DFT results

| crystal | space group | system | functional | remark | result | lab value |
|---|---|---|---|---|---|---|
| CsCl-type CsI | - | - | r²SCAN+rVV10 | - | optical dielectric constant 3.22 | electronic permittivity = 3 (table mostly at 300 K) |
| galenobismutite (PbBi$_2$S$_4$) | - | - | LAK | it relaxed far from the starting structure | lattice parameter a 12.673 angstrom; unit-cell edge length b 4.119 angstrom; lattice parameter c 15.105 angstrom | a = 11.79, b = 14.59, c = 4.1 Å (orthorhombic galenobismutite, Pnam, Pnam setting, X-ray diffraction, on the paper's own axes) |
| Zn$_3$As$_2$ | P4$_2$/nmc | geometry optimized with r2SCAN | PBE0 | - | theoretical smallest direct band-gap energy E$_g$,dir 1.21 eV | Zn3As2 (I41/acd): band gap = 1.0 eV |
| Ni2P | P-62m | - | r²SCAN0 | - | magnetic moment 0.01 Bohr magnetons per atom | - |
| La$_2$ZrS$_5$ | Pnma | - | r²SCANh | - | ΔH$_f$ -2.35 eV/atom | - |
| LiNb3O8 | P21/c | - | revPBE+D3 | - | lattice parameter a 7.486 angstrom; unit-cell edge length b 5.018 angstrom; lattice parameter c 15.296 angstrom; interaxial angle β 107.21 ° | a = 7.456 Å (powder X-ray diffraction, on the paper's own axes) |
| chalcopyrite CuAlS$_2$ | - | - | BEEF-vdW | - | ΔH$_f$ -0.84 eV/atom | - |
| Yb$_2$Ti$_2$O$_7$ | Fd$\bar{3}$m | - | AM05 | - | magnetic moment 0.18 Bohr magnetons per atom | - |
| YGa | Cmcm | - | r2SCAN meta-GGA | - | lattice parameter a 4.322 angstrom; unit-cell edge length b 10.867 angstrom; lattice parameter c 4.069 angstrom | a = 4.302, b = 10.86, c = 4.073 Å (diffraction, on the paper's own axes) |
| Mn$_4$Nb$_2$O$_9$ | P$\bar{3}$c1 | r2SCAN+rVV10 optimized structure | HSE06 hybrid DFT | on the structure from r²SCAN+rVV10 | optical dielectric constant 4.78 | - |
| ottemannite Sn2S3 | Pnma | - | r2SCAN meta-GGA | - | ΔH$_f$ -0.49 eV/atom | formation enthalpy = -63 kcal/mol (298 K) |
| chalcopyrite-type ZnGeP$_2$ | - | - | r²SCAN+D4 | - | highest vibrational frequency at Γ including longitudinal-transverse optical splitting 407 1/cm | - |
| HfAu | P4/nmm | - | PBE0 | - | ΔH$_f$ -0.56 eV/atom | - |
| Zr3Al | Pm-3m | - | r²SCAN+rVV10 | - | cell volume per atom 20.8 Å³/atom | volume = 21.18 Å³/atom (diffraction) |
| LiZnN | F-43m | - | revPBE+D3 | - | lattice parameter a 4.819 angstrom | a = 4.89 Å (C1 type, ordered) |
| LaOBr | P4/nmm | - | r²SCANh | - | lattice parameter a 4.137 angstrom; lattice parameter c 7.636 angstrom | a = 4.162, c = 7.381 Å (tetragonal layered, powder XRD) |
| siderite (FeCO$_3$) | - | - | r²SCAN+D3 | D3 may have made this false | lattice parameter a 4.670 angstrom; lattice parameter c 15.171 angstrom | a = 4.689, c = 15.373 Å (siderite, calcite type) |
| alpha-Cd$_3$As$_2$ | I4$_1$/acd | - | GGA-PBE | - | ΔH$_f$ -0.10 eV/atom | formation enthalpy = -10 kcal/mol (298 K) |
| Mn$_3$O$_4$ | I4$_1$/amd | - | vdW-DF2, under hydrostatic pressure | - | bulk modulus K 105 GPa | bulk modulus = 137 GPa (hausmannite, powder, isothermal, K' assumed 4, diamond anvil cell XRD) |
| CsErZnSe3 | Cmcm | - | vdW-DF3-opt2 | - | cell volume per atom 29.0 Å³/atom | volume = 29.45 Å³/atom (153 K, diffraction) |
| hcp Cd | - | - | DFT-LDA | - | bulk modulus K 68 GPa | bulk modulus = 46.7 GPa (298 K, isothermal) |
| HfGeO4 | I41/a | - | B3LYP | - | isotropic shear modulus 101 GPa; polycrystalline Young's modulus E 264 GPa; orientation-averaged Poisson's ratio 0.303; elastic stiffness coefficient c$_{11}$ 424 GPa; elastic stiffness coefficient c$_{12}$ 173 GPa; elastic stiffness coefficient c$_{13}$ 135 GPa | - |
| UAs$_2$ | P4/nmm | - | MS2 | - | μ$_{spin}$(U) 1.51 Bohr magnetons | ordered moment = 1.6 μB (tetragonal, for U, neutron diffraction) |
| zincochromite (ZnCr$_2$O$_4$) | - | - | GGA-PBEsol | - | cell volume per atom 10.1 Å³/atom | volume = 10.32 Å³/atom (298 K, diffraction) |
| NaV2O5 | Pmmn | - | HSE06 hybrid DFT | - | lattice parameter a 3.579 angstrom; unit-cell edge length b 11.216 angstrom; lattice parameter c 5.000 angstrom | a = 11.316, b = 3.611, c = 4.797 Å (alpha' high-temperature orthorhombic, 300 K, X-ray diffraction, on the paper's own axes) |
| Be$_3$Al$_2$Si$_6$O$_{18}$ beryl | - | - | rVV10 | - | elastic stiffness coefficient c$_{33}$ 261 GPa; elastic stiffness coefficient c$_{44}$ 59.3 GPa; elastic stiffness coefficient c$_{66}$ 82.5 GPa | C33 = 283.4 GPa (hexagonal, single crystal, 298 K), C44 = 65.3 GPa (beryl, single crystal, 298 K), C66 = 97.25 GPa (beryl) |
| Na$_2$Ti$_2$As$_2$O | I4/mmm | - | vdW-DF-cx | - | speed of sound for longitudinal waves 5.21 km s⁻¹; transverse sound velocity 2.85 km s⁻¹; θ$_D$ 358 K | - |
| SbF$_3$ | Ama2 | - | rev-vdW-DF2 | - | theoretical smallest direct band-gap energy E$_g$,dir 4.82 eV | - |
| C15 SmRh$_2$ | - | - | GGA-PBEsol | 4f moments left out | magnetic moment 0.00 Bohr magnetons per atom | saturation moment per atom = 0.177 μB (cubic Laves) |
| β-Ga$_2$O$_3$ | - | - | HSEsol | - | isotropic shear modulus 82.7 GPa; polycrystalline Young's modulus E 217 GPa; orientation-averaged Poisson's ratio 0.311; elastic stiffness coefficient c$_{11}$ 255 GPa; elastic stiffness coefficient c$_{12}$ 132 GPa; elastic stiffness coefficient c$_{13}$ 146 GPa | shear modulus = 79.9 GPa (single crystal, resonant ultrasound spectroscopy), Young's modulus = 228 GPa (β, single crystal), Poisson's ratio = 0.295 (β, single crystal) |
| chalcopyrite CuFeS$_2$ | - | - | vdW-DF-cx | in its own antiferromagnetic order | magnetic moment 0.00 Bohr magnetons per atom | - |
| A15 Nb$_3$Pb | - | - | AM05 | - | magnetic moment 0.00 Bohr magnetons per atom | - |